N12 predicts that an Al-on-Sn substitution (Al(Sn)) (next to 2 S and 4 Se) in ZrSn3S4Se4 [Cm] (1 in 6) has an energy of substitution of -0.44 eV.
MS0 predicts that a Re-on-W substitution (Re(W)) (site 3 of 3) in Ta-W-Al compound Ta6W5Al [C2/m] (1 in 10) (remark: doubtful: it includes the strain energy of another functional's geometry) has an energy of substitution of -0.67 eV.
r2SCAN-L gives tantalum molybdenum gallium carbide (TaMo15Ga8C8) [P3m1] a N(E) within ~0.4 eV of E_F of 0.590 states/eV per atom.
EAM (force field) predicts that bcc Ti has a volume of 17.8 Å³/atom. Experiment gives Ti (Im-3m) a volume of 17.68 Å³/atom (298 K, diffraction).